First-principles data

formula & space group & method & cell volume per atom [Å³/atom] & observed \\
\hline
LiSb$_{3}$O$_{4}$Cl$_{2}$ & Amm2 & r²SCAN & 16.5 & - \\
CuC6N2H16Br4 & P-1 & r²SCAN+rVV10 & 11.4 & volume 11.95 Å³/atom (293 K, diffraction) \\
Ba$_{2}$B$_{2}$O$_{5}$ & P2$_{1}$/c & r²SCAN & 15.9 & - \\
CrKS$_{2}$ & R$\bar{3}$m & r²SCAN+rVV10 & 20.1 & volume 19.99 Å³/atom (diffraction) \\
Zr4Ti3 & P-6 & r²SCAN & 20.9 & - \\
half-Heusler BiPdLa & - & r²SCAN+rVV10 & 27.2 & - \\
V$_{2}$Hf$_{3}$Ge$_{3}$ & P6$_{3}$/mcm & r²SCAN & 16.9 & - \\
B20 RuSi & - & r²SCAN & 13.0 & - \\
Al$_{3}$Ti$_{10}$Sb$_{3}$ & Fmm2 & r²SCAN & 17.5 & - \\
Al$_{3}$Hf$_{4}$ & P6/mmm & r²SCAN & 19.0 & - \\
tetragonal rutile SnO$_{2}$ & - & r²SCAN+rVV10 & 12.0 & volume 11.92 Å³/atom (diffraction) \\
Sn$_{4}$RuMn & I422 & r²SCAN & 20.0 & - \\
PbAl2O(BO3)2 & R32 & r²SCAN & 14.2 & - \\
V$_{3}$NbO$_{8}$ & Cm & r²SCAN+U & 12.2 & - \\
CdCu$_{4}$Pd$_{15}$ & P4/mmm & r²SCANh & 14.5 & - \\
Ti3SnO8 & P2 & r²SCAN+U & 10.7 & - \\
Co20Al3B6 & Fm-3m & r²SCAN & 9.7 & - \\
MgB4 & Pnma & r²SCAN+rVV10 & 8.9 & volume 9.04 Å³/atom (diffraction) \\
MgLiH$_{3}$ & R3c & r²SCAN & 9.4 & - \\
Ag3GeTe4 & I-42m & r²SCAN+rVV10 & 30.5 & - \\
filled skutterudite Ru$_{4}$LaSb$_{12}$ & - & r²SCAN & 23.9 & - \\
ReN$_{2}$ & P2$_{1}$/c & r²SCAN & 8.9 & - \\
InGeSe3 & R-3 & r²SCAN+rVV10 & 25.5 & - \\
SnTi$_{5}$ & Cmmm & r²SCAN & 17.9 & - \\
chalcopyrite InAgSe$_{2}$ & - & r²SCAN & 28.1 & volume 27.00 Å³/atom (diffraction) \\
V6Mo5Ir & Immm & r²SCAN & 14.2 & - \\
Mn$_{2}$CaAs$_{2}$ & P$\bar{3}$m1 & r²SCAN & 21.5 & - \\
Sn$_{3}$Rh & Cmce & r²SCAN & 21.9 & - \\
Co$_{4}$YB$_{4}$ & P4$_{2}$/nmc & r²SCAN & 9.6 & - \\
AgSrF$_{4}$ & I4/mcm & r²SCAN & 15.4 & - \\
FeGdSi & P4/nmm & r²SCAN & 18.4 & - \\
Al$_{9}$Co$_{2}$Sr & P6/mmm & r²SCAN & 17.3 & - \\